Calculated properties

| Crystal | Space group | Case | Theory | Remark | Top optical phonon [cm-1] | experiment |
|---|---|---|---|---|---|---|
| NaAlSi | P4/nmm | (001) in-plane biaxial strain of +2.25% | DFT (LDA) | without LO-TO splitting | 389 | - |
| rock-salt LuN | - | (001) in-plane biaxial strain of -0.8% | DFT-PBEsol | without LO-TO splitting | 247 | LuN (Fm-3m): highest zone-centre phonon 273 cm⁻¹ (film, far-infrared FTIR) |
| SnHgSe2 | P-4m2 | - | DFT (LDA) | without LO-TO splitting | 144 | - |
| MgSnN₂ | P3m1 | (0001) in-plane biaxial strain of -1% | DFT-PBE | without LO-TO splitting | 647 | - |
| Sn₂ZrTiO₆ | P4mm | - | DFT-PBEsol | without LO-TO splitting | 826 | - |
| Hf₂CrCN₂ | I4/mmm | - | MACE-MPA-0 (machine-learned potential) | not the ground state; without LO-TO splitting | 556 | - |
| MnFeF₄ | Cmmm | - | PET-OMat-S (machine-learned potential) | without LO-TO splitting | 459 | - |
| ReSeTe | - | two-dimensional (2D) nanosheet | DFT-PBEsol | without LO-TO splitting | 253 | - |
| cubic SrTiO3 | Pm-3m | +1% biaxial strain in the (001) plane | DFT (LDA) | without LO-TO splitting | 561 | unstrained SrTiO3 (cubic perovskite, Pm-3m): highest zone-centre phonon 544 cm⁻¹ (single crystal, 300 K, infrared ellipsometry) |
| Ga₈P₇Sb | Cm | - | PET-OMat-S (machine-learned potential) | without LO-TO splitting | 363 | - |
| HfSi₃C₂Ge₂ | Pm | - | PET-OMat-S (machine-learned potential) | without LO-TO splitting | 892 | - |
| beta-Sn₃N₄ | P6₃/m | - | MACE-MPA-0+D3(BJ) (machine-learned potential) | without LO-TO splitting | 730 | - |
| Pb2ZrSnO6 | P4/mmm | - | DFT-PBE | without LO-TO splitting | 747 | - |
| GaAl5N6 | R3 | - | DFT-PBE | without LO-TO splitting | 703 | - |
| PbGeSi₄N₈ | Pm | - | DFT-PBEsol | without LO-TO splitting | 983 | - |
| double perovskite Ba2NiMoO6 | Fm-3m | - | DFT-PBE | not the ground state; without LO-TO splitting | 722 | - |
| TeMoO₆ | P4/mbm | - | CHGNet 0.3.0 (machine-learned potential) | without LO-TO splitting | 1099 | - |
| CsBe2BO3F2 | R32 | - | DFT-PBEsol | without LO-TO splitting | 1282 | - |
| Cd₄Mg₃SeTe₆ | R3m | - | PET-MAD-S 1.6 (machine-learned potential) | without LO-TO splitting | 287 | - |
| Sn₂CO | R-3m | - | SevenNet-l3i5 (machine-learned potential) | without LO-TO splitting | 376 | - |
| cubic CsO₄Cl | - | +3.6% (111) biaxial strain, out-of-plane dimension fixed | SevenNet-l3i5 (machine-learned potential) | without LO-TO splitting | 998 | - |
| Al₂NP | P3m1 | - | DFT (LDA) | without LO-TO splitting | 659 | - |
| rock-salt LiBr | Fm-3m | - | PBE+D3(BJ) | without LO-TO splitting | 190 | LiBr (Fm-3m): highest zone-centre phonon 170 cm⁻¹ (film, far-infrared transmission) |
| MgHgF₄ | Cmmm | (100) in-plane biaxial strain of -1.6% | DFT-PBE | without LO-TO splitting | 479 | - |
| InGaSe₂ | R3m | at 4 GPa | r2SCAN+D3(BJ) | without LO-TO splitting | 286 | - |
| La₃Fe₂AlO₉ | Cmmm | - | PET-OMat-S (machine-learned potential) | without LO-TO splitting | 702 | - |
| galena (PbS) | Fm-3m | - | DFT-PBEsol | without LO-TO splitting | 74 | highest zone-centre phonon 65 cm⁻¹ (at 300 K) |
| YHfC₂ | R-3m | keeping the YNbC₂ lattice | DFT-PBEsol | without LO-TO splitting | 644 | - |
| WMoS₄ | P-6m2 | uniaxially strained by -2% along [11-20] | PET-OMAD-S+D3(BJ) (machine-learned potential) | without LO-TO splitting | 474 | - |
| CdZnAl₄O₈ | F-43m | - | DFT-PBEsol | without LO-TO splitting | 815 | - |
| In₃GaSbP₃ | R3m | (0001) in-plane biaxial strain of -0.5% | PET-OMAD-S (machine-learned potential) | without LO-TO splitting | 307 | - |
| SrMg | Pm-3m | at 1 GPa | DFT-PBE | without LO-TO splitting | 176 | - |